MoVC in P3m1; vdW-DF-C09; volume: 11.5 Å³/atom
TlGaBi$_2$ in P4/mmm; DFT-PBE; density of states within about 0.2 eV of the Fermi level: 0.601 states/eV per atom
ZrSeTe in P$\bar{6}$m2, uniaxially strained by +2% along [11$\bar{2}$0]; r2SCAN+rVV10 (remark: doubtful); density of states within about 0.2 eV of the Fermi level: 0.292 states/eV per atom
GaAl2BAs4 in Cm; DFT-r2SCAN (remark: doubtful: it includes the strain energy of another functional's geometry); formation energy: -0.29 eV/atom
PdNiSi in P3m1, uniaxially strained by +0.5% along [1$\bar{1}$00]; optB88-vdW (remark: doubtful: it relaxed to a cell whose proportions differ from the given one's by over 8%); density of states within about 0.2 eV of the Fermi level: 0.421 states/eV per atom; energy relative to the unstrained cell: 0.175 meV/atom; uniaxial stress, positive in tension: 0.675 GPa
ReSeTe, 2D slab; DFT-PBEsol (remark: doubtful: it includes the strain energy of another functional's geometry); formation energy: 0.14 eV/atom
In2Ga3YN6 in P3m1, +1.5% biaxial strain in the (0001) plane, other dimensions held; DFT-PBEsol; mean distance to the nearest neighbour: 2.020 Å; shortest distance from Y to its first shell of neighbours: 2.161 Å; longest distance from Y to its first shell of neighbours: 2.305 Å
high quartz (SiO$_2$), -2% (0001) biaxial strain; HSE06@PBE; computed smallest direct gap: 7.493 eV [experiment: unstrained SiO2 (P42/mnm): optical gap 8.75 eV (single crystal, 290 K, optical absorption threshold)]
MoSTe in R3m; PBE+D3(BJ); volume: 20.4 Å³/atom
ordered Sn$_{0.5}$Si$_{0.5}$O$_2$ in Cmmm; MACE-MPA-0+D3(BJ) (machine-learned potential); volume: 10.1 Å³/atom
Sc5YN6 in C2/m; DFT-PBEsol; volume: 11.7 Å³/atom
alpha-ZrSi in Pnma, -1.5% (010) biaxial strain; PET-OMAD-S (machine-learned potential); energy relative to the unstrained cell: 6.763 meV/atom; mean in-plane stress, positive in tension: -4.326 GPa
MgNiS$_2$ in Fd$\bar{3}$m; PET-OMat-S (machine-learned potential); volume: 15.9 Å³/atom
Sc2In2AlN5 in R3m, -1.2% biaxial strain in the (0001) plane; DFT-PBEsol; energy relative to the unstrained cell: 4.915 meV/atom; mean in-plane stress, positive in tension: -5.906 GPa
wurtzite AlP in P6$_3$mc; DFT-PBEsol; bulk modulus: 87 GPa [experiment: AlP (F-43m): bulk modulus 95 GPa]
AlZrN$_2$ in P$\bar{3}$m1, same cell size and shape as AlMoN$_2$; vdW-DF-C09; density of states within about 0.2 eV of the Fermi level: 0.206 states/eV per atom; mean Fermi velocity: 7.949 10⁵ m/s